InGaAl2N4 [P-4m2] / HSEsol / calculated minimum direct energy gap: 2.775 eV
Ta2S5 [Pbam, #55], at a pressure of 3 GPa / LDA / calculated minimum direct energy gap: 0.597 eV
LaYAl2O6 [P3m1] / HSE06 / calculated minimum direct energy gap: 4.292 eV
PbCdTe2 [P3m1, #156], at a pressure of 1 GPa / HSE06 / calculated minimum direct energy gap: 1.842 eV
Cs2NaAlCl6 [Fm-3m, #225], -1% isotropic strain within the (001) plane / PBE0@PBE / calculated minimum direct energy gap: 6.361 eV
defect chalcopyrite CdAl2S4, (110) in-plane biaxial strain of +2.4%, no out-of-plane cell relaxation / PBE0@PBE / calculated minimum direct energy gap: 4.444 eV; vs experiment: unstrained CdAl2S4 (I-4): band gap 3.82 eV (single crystal, 295 K, transmittance and reflectance)
CdZn2S3 [P3m1, #156], in the CdZn2Se3 lattice / GLLB-SC / calculated minimum direct energy gap: 2.474 eV
sphalerite (ZnS), +2.4% isotropic strain within the (001) plane / LDA / calculated minimum direct energy gap: 1.911 eV; vs experiment: unstrained ZnS (zincblende, F-43m): band gap 3.68 eV (300 K)
Na3AuH4O4 [Cm, #8] / HSE06@PBE / calculated minimum direct energy gap: 1.330 eV
SnBr2 [P-3m1, #164] / LDA (VWN) / calculated minimum direct energy gap: 1.800 eV; vs experiment: SnBr2 (Pnma): band gap 3.4 eV
Na3BrI2 [P-3m1, #164], +1% isotropic strain within the (0001) plane / GW (G₀W₀@PBE) / calculated minimum direct energy gap: 5.329 eV
cubic SrTiO3 / PBE0 / calculated minimum direct energy gap: 4.356 eV; vs experiment: smallest direct gap 3.74 eV (photoelectrolysis quantum efficiency)
1T-HfS2 / PBE+D3(BJ) / calculated minimum direct energy gap: 1.798 eV
InGaS2 [P63mc, #186] / HSE06@PBE / calculated minimum direct energy gap: 1.783 eV
ZrPtS2Se2, sheet, +4.5% uniaxial strain along a shortest lattice vector / HSE06@PBE / calculated minimum direct energy gap: 1.761 eV
w-InN, uniaxial ε_[1-100] = +1.5%, ε_⊥ = 0 / LAK / calculated minimum direct energy gap: 0.161 eV; vs experiment: unstrained InN (P63mc): band gap 0.7 eV (300 K, direct)
AlB3N4 [P-6m2] / GW (G₀W₀@PBEsol) / calculated minimum direct energy gap: 5.259 eV
MgZn5S4Te2 [P3m1, #156], +4.5% isotropic strain within the (0001) plane / HSE06@PBE / calculated minimum direct energy gap: 1.259 eV
RbAu3Se2 [P-3m1, #164], +2.4% isotropic strain within the (0001) plane / GW (G₀W₀@PBE) / calculated minimum direct energy gap: 2.346 eV
B1 CsCl, -2% isotropic strain within the (001) plane / PBEsol / calculated minimum direct energy gap: 5.000 eV; vs experiment: unstrained CsCl (Pm-3m): band gap 8.3 eV
MoSeTe [P-6m2, #187] / PBE+D3(BJ) / calculated minimum direct energy gap: 0.682 eV
SrS [Fm-3m, #225], in the SrSe lattice / HSE06@PBE / calculated minimum direct energy gap: 4.171 eV; vs experiment: unstrained SrS (NaCl structure, Fm-3m): smallest direct gap 4.83 eV (2 K, at X)
GaAlO3 [Cm, #8] / PBE0@PBE / calculated minimum direct energy gap: 5.927 eV; vs experiment: GaAlO3 (alloy, R-3c): band gap 6.45 eV (film, XPS energy-loss onset)
W2SeTe3 [P3m1, #156], under uniaxial strain of -3% in the [1-100] direction / LDA / calculated minimum direct energy gap: 1.002 eV
SnSb2Te4, 2D sheet, in-plane strain: +0.75%, biaxial / GLLB-SC / calculated minimum direct energy gap: 1.242 eV
TiGeO4 [Cmmm], -1.6% biaxial strain in the (001) plane / B3LYP / calculated minimum direct energy gap: 3.092 eV
t-ZrO2, -3% isotropic strain within the (001) plane / PBE0@PBE / calculated minimum direct energy gap: 7.088 eV; vs experiment: ZrO2 (tetragonal, P42/nmc): smallest direct gap 5.87 eV (film, nanostructure, 5 nm layers in Al2O3 nanolaminate, Al2O3 absorption subtracted, optical transmission and reflection)
InSbSe3 [R3m, #160], -0.75% isotropic strain within the (0001) plane / PBEsol+D3 / calculated minimum direct energy gap: 0.526 eV; vs experiment: unstrained InSbSe3 (Pnma): band gap 0.92 eV (optical measurement)
BaSrHf2O6 [P4/mmm, #123] / PBEsol / calculated minimum direct energy gap: 3.836 eV
ε-FeSi [P213] / GW (G₀W₀@PBE) / calculated minimum direct energy gap: 0.298 eV; vs experiment: smallest direct gap 0.07 eV (cubic FeSi (B20), single crystal, 7 K, spectroscopic ellipsometry)
InGa3Se4 [P3m1, #156] / HSE06@PBE / calculated minimum direct energy gap: 1.369 eV
LaNbO4 [P-4m2, #115] / AM05 / calculated minimum direct energy gap: 2.071 eV; vs experiment: LaNbO4 (C2/c): optical gap 4.35 eV (from a fit that allows for excitons, at an unstated temperature, by diffuse reflectance, on a powder)